First-principles data

We ran PBEsol on monoclinic Ag2P2S3Te3 (Cm) and found that its mean atomic volume is 24 Å3/atom.
When orthorhombic TaSi3C2Ge2 (Cmm2) (external pressure of 5 GPa) is calculated with PET-OMat-S (machine-learned potential) (remark: doubtful: it relaxed to a cell whose proportions differ from the given one's by over 8%), the mean atomic volume is 15 Å3/atom.
We ran PET-OMat-S (machine-learned potential) on rhombohedral Ti2NbTa2C5 (R3m) (external pressure of 1.5 GPa) and found that its mean atomic volume is 11 Å3/atom.
When zinc blende SiGe (external pressure of 4 GPa) is calculated with GFN1-xTB (tight binding), the mean atomic volume is 22 Å3/atom.
We ran PET-OMat-S (machine-learned potential) on tetragonal Na2MnCoAs2 (P-4m2) and found that its mean atomic volume is 18 Å3/atom.
When rhombohedral GeSi2N4 (R3m) ((11-20) biaxial strain, ε = +3.6%) is calculated with LDA, the mean atomic volume is 9 Å3/atom.
We ran PBE on rutile-type palladium(II) fluoride and found that its mean atomic volume is 14 Å3/atom. Experiment gives PdF2 (P42/mnm) a volume of 13.87 Å³/atom (diffraction).
We ran AM05 on NiPt (R-3m) and found that its mean atomic volume is 13 Å3/atom.
When rhombohedral PbSnSe2 (R-3m) (+2.4% [11-20] uniaxial strain) is calculated with PBE, the mean atomic volume is 29 Å3/atom.
We ran PBE on orthorhombic PdSn4 (Ccce) and found that its mean atomic volume is 25 Å3/atom. As measured, it has a volume of 23.55 Å³/atom (diffraction).
We ran r2SCAN on TaRuIrCo (Pmmm) (-1.6% uniaxial strain along [100]) and found that its mean atomic volume is 14 Å3/atom.
When rhombohedral GeSnAs2 (R3m) is calculated with LDA, the mean atomic volume is 28 Å3/atom.
When tetragonal MgLaScO4 (I4mm) is calculated with PBE, the mean atomic volume is 13 Å3/atom.
We ran PBEsol on Ba2SnPbO6 (Fm-3m) (+0.8% biaxial strain in the (110) plane) and found that its mean atomic volume is 15 Å3/atom.
When zinc blende gallium nitride (F-43m) ((110) biaxial strain, ε = +1.2%) is calculated with Tersoff (force field), the mean atomic volume is 12 Å3/atom. Experiment gives unstrained GaN (P63mc) a volume of 11.52 Å³/atom (diffraction).
When rhombohedral TmFe12C6 (R-3m) is calculated with PBE, the mean atomic volume is 9 Å3/atom.
We ran PET-OMat-S (machine-learned potential) on trigonal Sn3Ge9Si4 (P3m1) and found that its mean atomic volume is 25 Å3/atom.
We ran RPBE on rhombohedral CsSbF6 (cesium hexafluoroantimonate) (R-3) and found that its mean atomic volume is 22 Å3/atom. As measured, CsSbF6 (R-3) has a volume of 18.62 Å³/atom (diffraction).
We ran PET-OMAD-S (machine-learned potential) on tetragonal Co2ScSi2 (I4/mmm) and found that its mean atomic volume is 13 Å3/atom.
When Ni (Fm-3m) is calculated with revPBE, the mean atomic volume is 11 Å3/atom. When it is measured, the volume is 10.94 Å³/atom (293 K, diffraction).
We ran PBE on YNi4Al (P-6m2) (+2% biaxial strain in the (10-10) plane) and found that its mean atomic volume is 15 Å3/atom.
When cubic perovskite yttrium orthoaluminate (Pm-3m) is calculated with MS2, the mean atomic volume is 10 Å3/atom. Measurements on YAlO3 (P63/mmc) find a volume of 12.34 Å³/atom (diffraction).
When Sr2MgWO6 (Fm-3m) is calculated with PBEsol, the mean atomic volume is 12 Å3/atom.
When cubic BaHg (Pm-3m) ((001) biaxial strain, ε = +1%) is calculated with PET-OMat-S (machine-learned potential), the mean atomic volume is 38 Å3/atom.
We ran PBE on cubic silver oxide (Pn-3m) and found that its mean atomic volume is 19 Å3/atom. In experiments on Ag2O (Pn-3m), the volume is 17.50 Å³/atom (diffraction).
When rhombohedral CdHgSSe (R3m) is calculated with Stillinger-Weber (force field), the mean atomic volume is 26 Å3/atom.
We ran LDA on IrPt2NiSi2 (R-3m) and found that its mean atomic volume is 14 Å3/atom.
We ran PBE on monoclinic In2AlSbAs2 (Cm) and found that its mean atomic volume is 29 Å3/atom.
We ran r2SCAN on NiAs-type titanium monosulfide and found that its mean atomic volume is 15 Å3/atom. Measurements on it find a volume of 15.18 Å³/atom (diffraction).
We ran optB88-vdW on NbMoSe2Te2 (P-6m2) (+1% biaxial strain in the (0001) plane) and found that its mean atomic volume is 25 Å3/atom.
When orthorhombic dinickel silicide is calculated with PBEsol, the mean atomic volume is 11 Å3/atom. Measurements on it find a volume of 10.92 Å³/atom (diffraction).
When InAl3O6 (R3) (+0.8% biaxial strain in the (0001) plane) is calculated with MACE-MPA-0 (machine-learned potential), the mean atomic volume is 10 Å3/atom.